First-principles data

| Formula | Symmetry | Case | Functional | Result | observed |
|---|---|---|---|---|---|
| intermetallic CoPd | No. 123 | spins alternating (001) planes | PBE | lattice parameter along the a axis 2.699 angstrom; c-axis length 3.671 angstrom; density ρ 10.27 g/cm3; mean nearest-neighbour distance 2.648 angstrom | - |
| LaTi2SbO6 | No. 8 | at 4 GPa | PBEsol | lattice parameter along the a axis 5.671 angstrom; unit cell dimension b 5.412 angstrom; c-axis length 7.816 angstrom; density ρ 6.298 g/cm3; mean nearest-neighbour distance 2.006 angstrom; minimum first-shell distance around Sb 2.210 angstrom | - |
| Hf2SiN4 | I-42d | +2.4% biaxial strain in the (001) plane | PBE | lattice parameter along the a axis 7.433 angstrom; c-axis length 6.505 angstrom; density ρ 8.151 g/cm3; mean nearest-neighbour distance 1.854 angstrom; minimum first-shell distance around Si 1.765 angstrom; d_max from Si to its first coordination shell 1.765 angstrom | - |
| FeSi-type MnSi | - | - | PBE | lattice parameter along the a axis 4.528 angstrom; density ρ 5.938 g/cm3; mean nearest-neighbour distance 2.287 angstrom; minimum first-shell distance around Mn 2.287 angstrom; d_max from Mn to its first coordination shell 2.777 angstrom | a = 4.548 Å (B20 (FeSi type)), density 5.9 g/cm³ (given as specific gravity) |
| KBa4Sb3O | I4/mcm | +1% uniaxial strain along [001] | PBE | lattice parameter along the a axis 8.932 angstrom; c-axis length 17.00 angstrom; density ρ 4.747 g/cm3; mean nearest-neighbour distance 2.895 angstrom; minimum first-shell distance around O 2.576 angstrom; d_max from O to its first coordination shell 2.576 angstrom | unstrained KBa4Sb3O (I4/mcm): a = 8.824, c = 16.594 Å |
| Ag5FeF8 | R-3m | - | PBE+U | lattice parameter along the a axis 6.727 angstrom; c-axis length 18.54 angstrom | - |
| InSb (indium antimonide) | No. 59 | +1% biaxial strain in the (100) plane | PBE | lattice parameter along the a axis 4.278 angstrom; unit cell dimension b 6.102 angstrom; c-axis length 4.473 angstrom; density ρ 6.729 g/cm3; mean nearest-neighbour distance 3.065 angstrom; minimum first-shell distance around Sb 3.065 angstrom | unstrained InSb (cubic, F-43m): density 5.775 g/cm³ (300 K) |
| LaAlRu | Imma | +2.25% biaxial strain in the (001) plane | PBE | lattice parameter along the a axis 6.009 angstrom; unit cell dimension b 6.042 angstrom; c-axis length 6.830 angstrom; density ρ 7.150 g/cm3; mean nearest-neighbour distance 2.741 angstrom; minimum first-shell distance around La 2.763 angstrom | - |